Calculated properties

Compound, Space group, experimental value, Functional, Result
Bi2 Ge1 Se4, "R-3m, rhombohedral", -, GW (G₀W₀@r2SCAN), calculated minimum direct band gap 0.86 eV; Z factor at the valence band edge 0.76; quasiparticle weight at the conduction band minimum 0.79; calculated electronic band gap E_g with SOC included 0.38 eV; calculated minimum vertical band gap in the presence of SOC 0.38 eV
C₁₀H₁₀N₁₂NiO₂, "P2₁/c, monoclinic", -, HSE06, calculated minimum direct band gap 3.76 eV
Na3 O8 P2 Sc1, "C2/m, monoclinic", -, HSE06, calculated minimum direct band gap 6.34 eV; calculated electronic band gap E_g with SOC included 6.34 eV
Hg1 I6 Pa1 Sn1, "P-31c, trigonal", -, r2SCAN+rVV10, calculated minimum direct band gap 1.16 eV; calculated electronic band gap E_g with SOC included 0.90 eV
Cd1 Na1 O4 V1, "Cmcm, orthorhombic", -, HSE06, calculated minimum direct band gap 4.70 eV; calculated electronic band gap E_g with SOC included 4.70 eV
O7 Sr2 Ta2, "Cmcm, orthorhombic", "band gap = 4.6 eV, band gap = 4.55 eV (powder)", GW (G₀W₀@r2SCAN), calculated minimum direct band gap 5.09 eV; Z factor at the valence band edge 0.76; quasiparticle weight at the conduction band minimum 0.82; calculated electronic band gap E_g with SOC included 5.03 eV; calculated minimum vertical band gap in the presence of SOC 5.05 eV
Ba1 Mg1 Na2 O8 P2, "P-3, trigonal", -, HSE06, calculated minimum direct band gap 7.37 eV; calculated electronic band gap E_g with SOC included 7.09 eV
Br6 Li1 Np1, "R-3, rhombohedral", -, r2SCAN+U, calculated minimum direct band gap 0.99 eV; calculated electronic band gap E_g with SOC included 0.81 eV
Br8 Ge1 Na6, "Fm-3m, cubic", -, r2SCAN+rVV10, calculated minimum direct band gap 3.76 eV
Cs2 Po4 Rb1 Ta1, "I-42m, tetragonal", -, HSE06, calculated minimum direct band gap 1.81 eV; calculated electronic band gap E_g with SOC included 1.32 eV; calculated minimum vertical band gap in the presence of SOC 1.32 eV
Cl8 Ge2 Rb1 V1, "P-1, triclinic", -, r2SCAN+U+rVV10, calculated minimum direct band gap 1.17 eV
Bi1 O8 Pa1 V2, "I-4m2, tetragonal", -, HSE06, calculated minimum direct band gap 1.10 eV